Within DFT (r2SCAN), CsK₅Sb₂ (P3m1) is found to have a crystallographic density Dx of 2.622 g/cc, an average nearest-neighbour interatomic distance of 3.591 Å, an a-axis lattice constant of 6.130 Å, a length of lattice vector c of 11.13 Å and a mean distance between the antimony site and the 11 closest atoms of 3.819 Å.
Within DFT (r2SCAN), In5BAs6 (Pm) (+2% biaxial strain in the (001) plane) is found to have a strain-induced change in total energy of 7.628 meV per atom and a mean in-plane stress (negative in compression) of 2.342 GPa.
Within PBEsol+DMFT, ZrFeRu₄ (F4̄3m) is found to have a largest paramagnetic-state d-shell local moment at long times of 2.886 μ_B and a largest instantaneous d-shell magnetic moment of 3.024 μ_B.
cadmium metagermanate (R3̄c) was studied in r2SCAN+D3(BJ), where its conduction-band effective mass equals 0.21 m_0.
Within DFT (r2SCAN), WMn₂Zn (P4/mmm) (remark: doubtful) is found to have a volume of 14.3 Å³ per atom.
Within DFT (r2SCAN), In₅GaAl₂N₂P₆ (Cm) is found to have a d_min(In–first shell) of 2.168 Å and a maximum first-shell bond length around indium of 2.567 Å.
Within DFT (PBEsol), Ag₂In (C2/m) is found to have a N(E) within ~0.2 eV of EF of 0.262 states/eV per atom.
NaLiWO₄ (I4̄) was studied in PET-OMat-S (machine-learned potential) (remark: without LO-TO splitting), where its ω_max(Γ) equals 879 cm^-1.
Within PET-OMAD-S (machine-learned potential), Ti₃VC₂N₂ (R3̄m) is found to have a volume of 9.3 Å³ per atom.
Within hybrid DFT (HSE06), Ti₃NbRu₂ (P4/mmm) is found to have a lowest zone-center optical phonon frequency (negative if imaginary) of 120.5 cm^-1.
CuBi2O6 (C2) was studied in hybrid DFT (HSE06), where its theoretical bandgap energy equals 0.00 eV.
Ti2FePtNi4Pd4 (P1) was studied in PET-OMat-S (machine-learned potential), where its lowest zone-center optical phonon frequency (negative if imaginary) equals 79.69 cm^-1.
Within DFT (r2SCAN), LaO2 (C2/m) is found to have an a-axis lattice constant of 6.804 Å, a b lattice parameter of 4.122 Å, a length of lattice vector c of 6.676 Å, a crystallographic density Dx of 6.119 g/cc, an average nearest-neighbour interatomic distance of 2.101 Å and a conventional unit-cell parameter β of 97.83 °.
Mn₂IrAl₂B₂ (Cmmm) (lattice parameters set to Mn₂CoAl₂B₂ values) was studied in DFT (r2SCAN), where its net magnetic moment μ equals 0.15 μ_B/atom.
SrAu3Al2 (P6/mmm) was studied in r2SCAN+SOC (remark: doubtful), where its N(E) within ~0.2 eV of EF equals 0.363 states/eV per atom.
Within DFT (PBEsol), CaCo₇O₁₂ (Im3̄) (remark: not the ground state) is found to have a crystallographic density Dx of 6.137 g/cc, an average nearest-neighbour interatomic distance of 1.870 Å, an a-axis lattice constant of 7.039 Å and a mean radius of the first coordination shell around the cobalt site of 1.863 Å.
Within DFT (PBEsol), Mo₂As₂P (Cm) is found to have a N(E) within ~0.4 eV of EF of 0.276 states/eV per atom and a total energy with respect to the Imm2 configuration with 30% unlike-atom pairs of -29.75 meV per atom.
CsPbI3 (Cmcm) (+0.8% biaxial strain in the (001) plane) was studied in PET-OMAD-S (machine-learned potential), where its volume equals 44.5 Å³ per atom. In experiments on unstrained CsPbI3 (Pnma), the volume is 44.51 Å³/atom (295 K, diffraction).
Ta₃Rh₃Cu₄ (P3m1) was studied in DFT (PBEsol), where its N(E) within ~0.2 eV of EF equals 1.028 states/eV per atom.
Ti₂HfTaC₂N₂ (C2/m) was studied in hybrid DFT (HSE06), where its theoretical bandgap energy equals 0.00 eV.
Sc₃Mn₂IrSnGe₂ (Amm2) was studied in DFT (PBEsol), where its theoretical bandgap energy equals 0.00 eV.
In₄Al₂N₃Sb₃ (P3m1) (P = 1 GPa) was studied in r2SCAN+rVV10, where its change in cell volume equals -1.793 %.
CaZn2O3 (P3m1) (at 3 GPa) was studied in GLLB-SC (remark: doubtful), where its direction-averaged hole mass mh (harmonic mean) equals 1.415 m_0.
Ag₄HgGe₂Te₇ (Cc) was studied in hybrid DFT (HSE06), where its theoretical direct band gap equals 0.669 eV.
ScPt₆Bi (P4/mmm) was studied in DFT (r2SCAN), where its E_f equals -0.56 eV per atom.
Within r2SCAN+rVV10, Sc₂CoCGe (C2/m) is found to have a theoretical bandgap energy of 0.00 eV.
alpha-Fe2O3 (R-3c) (+2.25% shear strain between [11-20] and [0001]) was studied in hybrid DFT (HSE06), where its theoretical bandgap energy equals 2.21 eV. Experiment gives unstrained Fe2O3 (hematite, R-3c) a band gap of 2.2 eV (direct).
SrAgZn (P6̄2m) was studied in vdW-DF2 (remark: doubtful: it relaxed to a cell whose proportions differ from the given one's by over 8%), where its volume equals 28.2 Å³ per atom.
Br₃F (Cmc2₁) (P = 6 GPa) was studied in GLLB-SC, where its conduction-band effective mass equals 0.47 m_0.
Within RPA@PBEsol, Cu₃Ni (P4/mmm) (remark: doubtful: it includes the strain energy of another functional's geometry) is found to have an E_f of 0.02 eV per atom.
Lu₂BiO₂ (I4/mmm) (P = 4 GPa) was studied in DFT (PBEsol), where its volume equals 17.8 Å³ per atom.
Within rev-vdW-DF2, lead monoxide (P6₃mc) is found to have an E_f of -1.07 eV per atom. Experiment gives PbO (α, tetragonal, P4/nmm) a formation enthalpy of -219 kJ/mol.